DFT results

1. Au₂GeSe₃ (Imm2): HSE06 (remark: doubtful: it includes the strain energy of another functional's geometry) ΔE_f -0.07 eV per atom
2. Nb3SnC (Cmcm), +3% biaxial strain in the (100) plane, other dimensions held: r2SCAN mean nearest-neighbor separation 2.365 Å, distance from niobium to the closest atom in its first coordination shell 2.200 Å, maximum first-shell bond length around niobium 2.246 Å
3. L12 NpGa₃: PBEsol maximum local spin moment 3.483 μB; vs lab value: ordered moment 1.5 μB (for Np, Mössbauer spectroscopy)
4. Hf5Zn2Al (I4/mmm): r2SCAN C33 134.3 GPa, C44 84.94 GPa, Poisson's ratio ν_H in the Hill approximation 0.305, longitudinal acoustic velocity (polycrystalline average) 3.969 km/s, isotropic aggregate V_S 2.102 km/s, θ_D^el 262.2 K
5. RaCrSeO₆ (P312), under an applied pressure of 6 GPa: SCAN electronic DOS in a window of about ±0.2 eV centered on the Fermi energy 0.442 states/eV per atom, spin polarization near E_F 100 %, maximum local spin moment 2.057 μB
6. C10H10I4N2Zn (P21/c): r2SCAN+D3(BJ) mean distance between the I site and its first-shell neighbors 2.770 Å
7. Au₂TiF₆ (P3̄1m): DD-PBE0 calculated bandgap energy 2.21 eV
8. TcPt₃O₆ (Cmmm): PBEsol electronic DOS in a window of about ±0.2 eV centered on the Fermi energy 0.454 states/eV per atom